Calculated properties

monoclinic GeMoO5 in P21/c, monoclinic
functional: r²SCAN+rVV10
volume per atom: 10.3 Å3/atom

AgTiNbO5 in P-1
functional: r²SCAN+rVV10
volume per atom: 13.2 Å3/atom

triclinic LaAlO3 in P-1, triclinic
functional: DFT-r2SCAN
volume per atom: 15.2 Å3/atom
measured: LaAlO3 (Pm-3m): volume = 11.11 Å³/atom (diffraction)

triclinic In5Ge3 in P-1, triclinic
functional: DFT-r2SCAN
volume per atom: 26.1 Å3/atom

cubic LiCuMg6O8 in Fm-3m, cubic
functional: DFT-HSE06
volume per atom: 9.1 Å3/atom

monoclinic In3Te4Br in C2, monoclinic
functional: r²SCAN+rVV10
volume per atom: 36.3 Å3/atom

triclinic Fe8B15C in P1, triclinic
functional: DFT-r2SCAN
volume per atom: 7.1 Å3/atom

triclinic MoSe4 in P1, triclinic
functional: r²SCAN+rVV10
volume per atom: 24.0 Å3/atom

rhombohedral Mg4Mn3Ga3 in R3, rhombohedral
functional: DFT-r2SCAN
volume per atom: 17.5 Å3/atom

orthorhombic Sn2IrO6 in Pmn21, orthorhombic
functional: r²SCAN+rVV10
volume per atom: 11.5 Å3/atom

tetragonal Pd2O(SO4) in I41/a, tetragonal
functional: DFT-r2SCAN
volume per atom: 12.0 Å3/atom

monoclinic Tc5RuSb in P21/m, monoclinic
functional: DFT-r2SCAN
volume per atom: 15.7 Å3/atom

ScOBr in Pmmn
functional: r²SCAN+D4
volume per atom: 20.4 Å3/atom
measured: volume = 20.36 Å³/atom (293 K, diffraction)

monoclinic Pb3TiO4 in Pm, monoclinic
functional: r²SCAN+U+rVV10
volume per atom: 17.4 Å3/atom

cubic ScBe2B12 in Fm-3m, cubic
functional: DFT-r2SCAN
volume per atom: 7.1 Å3/atom

tetragonal Mn13Pd7Ga in I4mm, tetragonal
functional: DFT-r2SCAN
volume per atom: 14.7 Å3/atom

orthorhombic Ti2VCoZnSi in Pmmn, orthorhombic
functional: DFT-r2SCAN
volume per atom: 14.0 Å3/atom

1T-ZrSe2 in P-3m1
functional: r²SCAN+rVV10
volume per atom: 25.6 Å3/atom

cubic LuOs2Sn in Fm-3m, cubic
functional: DFT-r2SCAN
volume per atom: 17.4 Å3/atom

monoclinic BaAu2NbS4 in P21, monoclinic
functional: DFT-r2SCAN
volume per atom: 24.8 Å3/atom

hexagonal TiCu3Au2 in P63/mmc, hexagonal
functional: DFT-r2SCAN
volume per atom: 14.5 Å3/atom

Ti2RuSi in Cm
functional: DFT-r2SCAN
volume per atom: 14.7 Å3/atom

hexagonal MnZn2 in P6/mmm, hexagonal
functional: DFT-r2SCAN
volume per atom: 14.3 Å3/atom

orthorhombic Te2SO7 in Pmn21, orthorhombic
functional: HSE06+D3
volume per atom: 14.1 Å3/atom
measured: volume = 14.33 Å³/atom (diffraction)

Ga6Ge in R-3m, no spin
functional: DFT-r2SCAN
volume per atom: 22.9 Å3/atom

Sc3Nb2Fe8Zn2 in I-4
functional: DFT-r2SCAN
volume per atom: 14.5 Å3/atom

orthorhombic AuGeSe3 in Pbcn, orthorhombic
functional: r²SCAN+rVV10
volume per atom: 28.4 Å3/atom

monoclinic Gd5Ru2O12 in C2/m, monoclinic
functional: DFT-r2SCAN
volume per atom: 13.6 Å3/atom

triclinic NbAsO3 in P-1, triclinic
functional: r²SCAN+rVV10
volume per atom: 14.2 Å3/atom

orthorhombic Y2Cr3Sn5 in Ibam, orthorhombic
functional: DFT-r2SCAN
volume per atom: 22.9 Å3/atom

orthorhombic ScSbN in Cmce, orthorhombic
functional: r²SCAN+rVV10
volume per atom: 18.1 Å3/atom

GeSb2Se5 in P21/c
functional: HSE06+D3
volume per atom: 26.8 Å3/atom